DFT results

crystal  space group  system  theory  remark  result  experimental value
cubic ordered Mg₀.₇₅Zn₀.₂₅O  Pm-3m, No. 221  -4.5% strain along the [111] axis, no transverse cell relaxation  PBE  -  mean NN distance 2.105 Å; minimum first-shell coordination distance d_min of Mg 2.105 Å; first-shell Mg bond distance (max.) 2.105 Å  -
orthorhombic ordered W₀.₂₅Mo₀.₇₅S₂  Imm2, No. 44  -  GFN1-xTB (tight binding)  doubtful: it relaxed to a cell whose proportions differ from the given one's by over 8%  mean atomic volume 18 Å^3/atom  -
Hf3TiO8  C222  -  HSE06  -  theoretical electronic band gap 4.7 eV  -
Ta2O5  Pmmn  +2.25% biaxial strain in the (001) plane  PBEsol  -  directional harmonic mean hole mass ⟨1/m_h*⟩⁻¹ 2.249 m_e; E(ε) − E(0) 23.12 meV atom⁻¹; average in-plane stress (σ_xx + σ_yy)/2 (tensile > 0) 11.69 GPa  -
B2 TaRu  Pm-3m  -  PBEsol  -  mean atomic volume 15 Å^3/atom  volume 16.19 Å³/atom (diffraction)
orthorhombic titanium palladium silicide TiPdSi₂  Pmc2₁, No. 26  ε_[001] = -3.6%, uniaxial  PBEsol  -  electronic DOS in a window of about ±0.2 eV centered on the Fermi energy 0.412 states/eV per atom; E(ε) − E(0) 5.971 meV atom⁻¹; uniaxial stress (tension positive) -3.763 GPa  -
cubic manganese zinc oxide Mn₅ZnO₈  F-43m, No. 216  -  PBEsol  -  net magnetic moment μ 0.2 μB/atom  -
orthorhombic iron nickel boride FeNiB₂  Imma, No. 74  -  PBEsol  -  cell parameter a 2.906 Å; b-axis lattice constant 2.942 Å; lattice parameter c 14.51 Å; mass per unit volume 7.289 g/cc; mean NN distance 1.934 Å  -
WTe2  -  sheet  r²SCAN  -  theoretical smallest direct gap 1.109 eV  -
rhombohedral intermetallic MoRe  R-3m, No. 166  -  PET-OMAD-S (machine-learned potential)  -  mean atomic volume 15 Å^3/atom  -
monoclinic ordered Ta₀.₅Nb₀.₅AsP  Cm, No. 8  +3% strain along the [001] axis, no transverse cell relaxation  PBEsol  -  mean NN distance 2.537 Å; minimum first-shell coordination distance d_min of Nb 2.601 Å; first-shell Nb bond distance (max.) 3.306 Å  -
monoclinic ordered Sn₀.₂₅Ge₀.₇₅Te  Cm, No. 8  -1.5% (001) biaxial strain  AM05  doubtful: this method may have relaxed the cell to another structure than the given one  mean atomic volume 27 Å^3/atom  -
trigonal ordered CdS₀.₅Te₀.₅  P3m1, No. 156  +0.75% (0001) biaxial strain  PET-OMAD-S (machine-learned potential)  -  lowest optical phonon frequency at Γ (imaginary shown as negative) 31.19 cm⁻¹  -
Ga3Al3AsP5  P1  +1.5% shear strain between [100] and [001]  PBE  -  mean NN distance 2.387 Å; minimum first-shell coordination distance d_min of P 2.373 Å; first-shell P bond distance (max.) 2.410 Å  -
cubic intermetallic Cu₂AgSn  Fm-3m, No. 225  +4.5% [110]/[001] shear strain  r²SCAN  -  mean NN distance 2.669 Å; minimum first-shell coordination distance d_min of Cu 2.667 Å; first-shell Cu bond distance (max.) 2.796 Å  -
orthorhombic strontium hafnium zirconium oxide Sr₃HfZr₂O₉  Cmmm, No. 65  -  PBE  doubtful  directional harmonic mean hole mass ⟨1/m_h*⟩⁻¹ 1.259 m_e  -
orthorhombic zirconium tungsten ruthenium silicide Zr₃WRu₂Si₃  Amm2, No. 38  -  PBEsol  -  first-shell Ru bond distance (max.) 3.030 Å  -
hexagonal lithium copper sulfide LiCuS  P6₃/mmc, No. 194  +1% (0001) biaxial strain  PBE  -  mean atomic volume 15 Å^3/atom  -
Cu3Au-type Pt₃In  -  -  MACE-MPA-0 (machine-learned potential)  -  mean atomic volume 17 Å^3/atom  volume 15.86 Å³/atom (diffraction)
monoclinic ordered InAs₀.₆Sb₀.₄  C2, No. 5  -  PET-OMAD-S+D3(BJ) (machine-learned potential)  -  ΔE_f -0.1 eV/atom  -
rock salt AlN  -  +2% (111) biaxial strain  PBEsol  -  static dielectric constant κ 21  unstrained AlN (hexagonal, P63mc): static permittivity 8.9 (at 1 MHz)
monoclinic intermetallic Hf₄AuCu  C2/m, No. 12  -3% (001) biaxial strain  PBEsol  -  mean atomic volume 18 Å^3/atom  -
SC16 GaAs  Pa-3  -  PET-MAD-S 1.6 (machine-learned potential)  -  ΔE_f -0.3 eV/atom  GaAs (F-43m): formation enthalpy -71 kJ/mol (298 K)
tetragonal aluminum niobium oxide AlNbO₄  P-4m2, No. 115  -  MS2  doubtful  electron band mass 0.71 m_e  -
monoclinic lanthanum scandium oxide LaScO₃  C2/m, No. 12  under 3 GPa pressure  PBE  -  first-shell O bond distance (max.) 2.609 Å; ΔV/V -2.587 %  -
TaCrN2  Pmm2  on the lattice of TaWN2  r²SCAN  -  theoretical electronic band gap 0.0 eV  -
tetragonal ordered PbHf₀.₅Ti₀.₅O₃  P4mm, No. 99  -0.8% (110) biaxial strain  PBEsol  doubtful  electron band mass 0.92 m_e  -
hexagonal intermetallic Ag₃Cu₃Sn₂  P-6m2, No. 187  ε_[1-100] = +2.4%, uniaxial  PBEsol  -  electronic DOS in a window of about ±0.2 eV centered on the Fermi energy 0.262 states/eV per atom; E(ε) − E(0) 2.529 meV atom⁻¹; uniaxial stress (tension positive) 2.004 GPa  -
monoclinic ordered Zr₀.₅Hf₀.₅O₂  P2₁/c, No. 14  ε_[001] = -0.75%, uniaxial  PBEsol  -  E(ε) − E(0) 0.416 meV atom⁻¹; uniaxial stress (tension positive) -1.247 GPa  -
In8P7As  R3  -1.2% uniaxial strain along [0001]  PBEsol  -  E(ε) − E(0) 1.061 meV atom⁻¹; uniaxial stress (tension positive) -1.082 GPa  -
Pb5C3Ge2  P3m1  -  WC  -  mean atomic volume 23 Å^3/atom  -
LaTaO4  Cmc21  -1.2% biaxial strain in the (001) plane  PBE  doubtful  electron band mass 1.24 m_e  -